First-principles data

Q: What does DFT-LDA give for Zr$_2$SnGeO$_8$ (Immm, No. 71)?
A: The CBM effective mass is 0.39 m₀.

Task: estimate the LAK result for a sheet of Bi3Sb3Se5S4.
Answer: CBM effective mass 0.17 m₀

Q: What does WC give for rock-salt BaTe (Fm-3m)?
A: The CBM effective mass is 0.35 m₀.

Q: What does DFT (PBE) give for MgCd$_2$Pb$_3$O$_6$ (Imm2, No. 44)?
A: The CBM effective mass is 0.32 m₀.

Q: What does r2SCAN meta-GGA give for BaZrO$_3$ (BZO) (I4/mcm, No. 140)?
A: The CBM effective mass is 0.52 m₀.

Q: What does PBE+D3(BJ) give for a 2D sheet of BiSb$_5$Te$_9$ (Cm, No. 8) (2 layers)?
A: The CBM effective mass is 0.09 m₀.

Q: What does PBE+D3(BJ) give for a sheet of WSSe (Imm2) (2 layers) (remark: doubtful)?
A: The CBM effective mass is 0.62 m₀.

Task: estimate the WC+SOC result for a 2D sheet of MgCd$_2$Cl$_6$ (P-31m, No. 162) (3 layers).
Answer: CBM effective mass 0.40 m₀

Task: estimate the r2SCAN meta-GGA result for Fe$_4$SbAs$_3$S$_4$ (P1, No. 1).
Answer: CBM effective mass 3.44 m₀

Task: estimate the GLLB-SC result for CuAu-ordered InGaP$_2$ (P-4m2, No. 115).
Answer: CBM effective mass 0.12 m₀
In the lab, InGaP2 (alloy, F-43m) shows an electron mass of 0.092 m_e (film, optically detected cyclotron resonance).

Q: What does DFT-LDA give for a 2D sheet of β-magnesium dichloride (P-3m1, No. 164) (3 layers)?
A: The CBM effective mass is 0.35 m₀.

Task: estimate the DFT (PBEsol) result for Mg5HgSTe2Se3 (Cm).
Answer: CBM effective mass 0.16 m₀